Simulation summary

Q: What does r2SCAN give for an Al-for-Mg substitution (site 2 of 2) in Zn5Mg2O7 (space group R3m) (1 in 6)?
A: The ΔE_sub is 0.0 eV.

Q: What does PBE give for the (11-20) facet of NiAs-type lanthanum monoiodide (9.9 Å film)?
A: The surface energy per unit area is 0.6 J/m^2.

Q: What does PW91 give for a neutral vacancy on the Cl sublattice (3-fold site) in cotunnite (lead chloride) (space group Pnma) (24-atom cell)?
A: The total magnetic moment per cell is 0.999 μB and the largest local magnetic moment (spin contribution) is 0.221 μB.

Task: estimate the rev-vdW-DF2 result for the (100) facet of PtPdGeSi (space group Pmn21) (5.4 Å film).
Answer: electron work function 4.8 eV

Task: estimate the PBE+D3(BJ) result for the (111) facet of Ag (silver) (9.4 Å film).
Answer: electron work function 4.5 eV
As measured, the (111) surface of Ag (Fm-3m) has a work function of 4.6 eV (fcc, (111) face, 300 K, UPS secondary electron cutoff).

Task: estimate the PBE result for MoOS (space group P4/nmm).
Answer: near-Fermi-level density of states (DOS, window half-width ≈ 0.2 eV) 0.571 states/eV per atom

Q: What does PBE give for AuCrO2 (space group R-3m)?
A: The largest local magnetic moment (spin contribution) is 2.837 μB.

Q: What does PBE give for the (100) facet of CoCuBaAs2 (space group I-4m2) (4.1 Å film)?
A: The mean distance to the closest neighbouring atom is 2.473 angstrom, the slab thickness between the outermost nuclei is 4.062 angstrom and the min. internuclear distance is 2.265 angstrom.